First-principles data

Within DFT (r2SCAN), Rb2AsS3 [C2/m] is found to have a volume of 35 Å³ per atom.
Within r2SCAN+U, K2NiF4-type Ca2SiO4 [I4/mmm] is found to have a formation energy of -3.3 eV per atom. Experimentally, Ca2SiO4 (orthorhombic) has a formation enthalpy of -2318 kJ/mol.
Within r2SCANh, Zn7Be8IrS16 [P1] is found to have a density of 3.76 g/cm³ and an energy above competing phases of 131 meV/atom.
Within DFT (r2SCAN), a (100)-oriented surface of MnRhGe [Pnma] is found to have a work function of 4.1 eV.
A (01-1)-oriented surface of Sc4Ti3O12 [P-1] was studied in DFT (r2SCAN), where its surface energy equals 0.9 J/m².
Within DFT (r2SCAN), a (101)-oriented surface of Ta2PtBe2 [P4/mbm] is found to have a surface energy of 3.2 J/m².
A (010)-oriented surface of ScZr2Co [Pnma] (NSP calculation) was studied in DFT (r2SCAN), where its surface energy equals 1.8 J/m².
The (001) surface of ScAgAl5 [P4/mmm] was studied in DFT (r2SCAN), where its surface energy equals 1.1 J/m².
arsenopyrite-type RuSbTe was studied in r2SCAN+rVV10, where its shear modulus equals 83 GPa and its Young's modulus equals 203 GPa.
Within DFT (r2SCAN), a neutral O vacancy in La2BiO2 [I4/mmm] (O-rich) is found to have a formation energy of 5.8 eV.
Within RPA, on RPBE's structures, the (10-11) surface of BaAg3Cd2 [P6/mmm] (remark: relaxed again to a volume 9% larger than its try's) is found to have an adsorption energy of CO in the RPA of -0.16 eV.
Within DFT (r2SCAN), V3Sb4 [C2/m] is found to have a largest atomic moment of 1.93 μB, a magnetisation of 0.00 T, a size of the spin polarisation at Fermi level of 0.00 % and a lead of parallel spins over the best other order of -26 meV per magnetic atom.
Within r2SCAN+rVV10, Rh2BiSb [P-6m2] is found to have a magnetic moment of 0.0 μB per atom.
A (0001)-oriented surface of Na8Tl7Ni8FeF48 [P312] was studied in DFT (r2SCAN), where its surface energy equals 0.3 J/m².
Cu24Ta7PSe32 [P-43m] was studied in r2SCANh, where its calculated band gap equals 1.9 eV.
LuVO4 [Cmcm] was studied in hybrid DFT (HSE06), where its volume equals 14 Å³ per atom. As measured, LuVO4 (I41/amd) has a volume of 12.80 Å³/atom (298 K, diffraction).